{"compound": "SnNbBa2O6", "space_group": "P4/mmm", "system": "5 GPa", "method": "DFT-PBE", "lattice constant a [Å]": 4.141, "c lattice constant [Å]": 8.283, "calculated density [g/cm^3]": 6.808, "average nearest-neighbor distance [Å]": 2.211, "shortest Nb nearest-neighbour distance [Å]": 1.971, "distance from Nb to its farthest first-shell neighbor [Å]": 2.070}
{"compound": "bcc Sb", "method": "RPBE", "volume per atom [Å^3/atom]": 28, "experimental value": "Sb (R-3m): volume 29.96 Å³/atom (4 K, diffraction)"}
{"compound": "Ni2ZnO4 spinel", "system": "ferromagnetic configuration", "method": "revPBE", "remark": "doubtful: it includes the strain energy of another functional's geometry", "ΔEf [eV per atom]": -0.9}
{"compound": "Sn2CSi", "space_group": "P-4m2", "method": "DFT-PBEsol", "remark": "without LO-TO splitting", "highest-frequency Γ mode without LO–TO splitting [cm⁻¹]": 489}
{"compound": "TiSnPb2O6", "space_group": "P4/mmm", "method": "revPBE", "volume per atom [Å^3/atom]": 14}
{"compound": "MoS2", "system": "isolated sheet, +1% uniaxial strain along the shortest lattice vector, other dimensions fixed", "method": "MACE-MPA-0 (machine-learned potential)", "remark": "without LO-TO splitting", "highest-frequency Γ mode without LO–TO splitting [cm⁻¹]": 444}
{"compound": "Zr3HfO8", "space_group": "Pmm2", "system": "(100) in-plane biaxial strain of -0.8%", "method": "DFT-PBE", "lowest ω_opt(Γ) (< 0 if imaginary) [cm⁻¹]": 37.73}
{"compound": "ZnCuH3", "space_group": "Pm-3m", "method": "DFT-PBE", "volume per atom [Å^3/atom]": 9}
{"compound": "TaAlBa2Se6", "space_group": "P4/mmm", "system": "3 GPa", "method": "DFT (LDA)", "average DOS within approximately ±0.2 eV of the Fermi level [states/eV per atom]": 0.232}
{"compound": "BiPbAu2Ca4", "space_group": "R-3m", "method": "DFT-PBE", "ΔEf [eV per atom]": -0.7}
{"compound": "WMo2S6", "space_group": "Cm", "system": "+1.5% biaxial strain in the (001) plane", "method": "PBE0@PBE", "calculated minimum direct energy gap [eV]": 1.804}
{"compound": "Pd3NiGe4", "space_group": "Pm", "system": "at 10 GPa", "method": "DFT-PBE", "volume per atom [Å^3/atom]": 15}
{"compound": "Ta2NbN3", "space_group": "Imm2", "method": "DFT-PBEsol", "average DOS within approximately ±0.4 eV of the Fermi level [states/eV per atom]": 0.081}
{"compound": "NbScTe3", "space_group": "R-3", "method": "DFT-PBE", "ΔEf [eV per atom]": -0.7}
{"compound": "MnCo2Fe", "space_group": "C2/m", "method": "WC", "total magnetic moment per atom [Bohr magnetons per atom]": 2.0}
{"compound": "W2VCN2", "space_group": "Cm", "system": "under biaxial strain of +3% in the (010) plane, other dimensions fixed", "method": "DFT-PBE", "average DOS within approximately ±0.2 eV of the Fermi level [states/eV per atom]": 0.378, "ΔE vs. the undeformed cell [meV/atom]": 48.77, "mean biaxial stress (tension positive) [GPa]": 24.47}
{"compound": "Co2IrSi6", "space_group": "P-3m1", "method": "DFT (LDA)", "average DOS within approximately ±0.2 eV of the Fermi level [states/eV per atom]": 0.321}
{"compound": "cubic perovskite TiBaO3", "system": "uniaxial strain ε = +2% along [001]", "method": "rigid-ion Morse (force field)", "ΔE vs. the undeformed cell [meV/atom]": 1.988, "axial stress under uniaxial loading (tensile positive) [GPa]": 2.445}
{"compound": "Ge2CO2", "space_group": "I-4m2", "system": "(001) in-plane biaxial strain of +1%", "method": "PBE+D3(BJ)", "remark": "without LO-TO splitting", "highest-frequency Γ mode without LO–TO splitting [cm⁻¹]": 760}
{"compound": "InAgS2", "space_group": "I-42d", "system": "lattice fixed to that of AgInSe2", "method": "DFT-PBE", "remark": "doubtful: the gap is so narrow that the bands may be inverted", "electron band mass [m0]": 0.06}
{"compound": "PdNi", "space_group": "Imma", "method": "SevenNet-l3i5 (machine-learned potential)", "ΔEf [eV per atom]": 0.0}
{"compound": "zinc-blende GaN", "space_group": "F-43m", "method": "DFT-PBE", "relative permittivity εr (electronic contribution, averaged over directions)": 6.245, "static refractive index n(0) averaged over directions": 2.499, "optical anisotropy Δn (ne − no)": 0.000, "experimental value": "electronic permittivity 5.3 (zincblende, 300 K), refractive index 2.5 (zincblende, at 413 nm)"}
{"compound": "2H-WSe2", "space_group": "P63/mmc", "system": "(0001) in-plane biaxial strain of +3%", "method": "DFT (LDA)", "ΔE vs. the undeformed cell [meV/atom]": 24.78, "mean biaxial stress (tension positive) [GPa]": 6.671}
{"compound": "CuSr2AsO6", "space_group": "Fm-3m", "system": "lattice fixed to that of Sr2CuSbO6", "method": "DFT-PBE", "average DOS within approximately ±0.2 eV of the Fermi level [states/eV per atom]": 0.709}
{"compound": "VTi2NbS8", "space_group": "P2/m", "method": "SevenNet-0 (machine-learned potential)", "remark": "without LO-TO splitting", "highest-frequency Γ mode without LO–TO splitting [cm⁻¹]": 394}
{"compound": "GeSnS2Se2", "system": "isolated sheet, uniaxial strain of +2.4% parallel to the shortest primitive vector", "method": "DFT-r2SCAN", "hole conductivity effective mass (directional harmonic mean) [m0]": 0.503, "ΔE vs. the undeformed cell [meV/atom]": 4.392, "uniaxial stress as force per unit width (positive for tension) [N/m]": 1.535}
{"compound": "WSSe", "system": "isolated sheet, under an in-plane biaxial strain of -0.75%", "method": "DFT-HSE06", "calculated energy band gap [eV]": 2.4}
{"compound": "HfPtS4", "space_group": "P3m1", "method": "PET-OMat-S+D3(BJ) (machine-learned potential)", "ΔEf [eV per atom]": -1.1}
{"compound": "YBaAs", "space_group": "I4/mmm", "system": "(110) in-plane biaxial strain of -1%", "method": "DFT-PBE", "volume per atom [Å^3/atom]": 29}
{"compound": "Sn4Pt", "space_group": "Ccce", "system": "uniaxial strain ε = +3% along [001]", "method": "DFT-PBE", "average DOS within approximately ±0.2 eV of the Fermi level [states/eV per atom]": 0.317}
{"compound": "BAlP2", "space_group": "R3m", "method": "DFT-PBEsol", "lowest ω_opt(Γ) (< 0 if imaginary) [cm⁻¹]": 128.4, "relative permittivity εr (electronic contribution, averaged over directions)": 9.970, "static refractive index n(0) averaged over directions": 3.158}
{"compound": "W2ZrN3", "space_group": "P3m1", "method": "PW91", "remark": "doubtful: it includes the strain energy of another functional's geometry", "ΔEf [eV per atom]": -0.6}